DFT results

At the DFT (PBEsol) level, Sc4TiN5 (space group Immm) shows a volume of 10.7 Å³ per atom.
At the hybrid DFT (HSE06) level, wurtzite gallium arsenide (space group P6_3mc, no. 186) shows a volume of 22.9 Å³ per atom. In experiments on GaAs (F-43m), the volume is 22.59 Å³/atom (diffraction).
At the r2SCAN+rVV10 level, BiScO4 (space group I4_1md, no. 109) shows a volume of 12.9 Å³ per atom.
At the DFT (r2SCAN) level, BiMg2O2(AsO4) (space group Cmcm, no. 63) shows a volume of 13.0 Å³ per atom.
At the r2SCAN+rVV10 level, V3CAs (space group Cmcm) shows a volume of 11.9 Å³ per atom. Experimentally, it has a volume of 12.21 Å³/atom (diffraction).
At the r2SCAN+rVV10 level, Tl2HfSe3 (space group P2_1/m, no. 11) shows a volume of 27.8 Å³ per atom. Experiment gives it a volume of 27.78 Å³/atom (296 K, diffraction).
At the r2SCAN+U level, cubic Y2O3 (space group Ia-3) shows a volume of 14.9 Å³ per atom. When it is measured, the volume is 14.89 Å³/atom (diffraction).
According to DFT (r2SCAN), cuprite-type silver oxide has a volume of 17.9 Å³ per atom. Measurements on it find a volume of 17.98 Å³/atom (diffraction).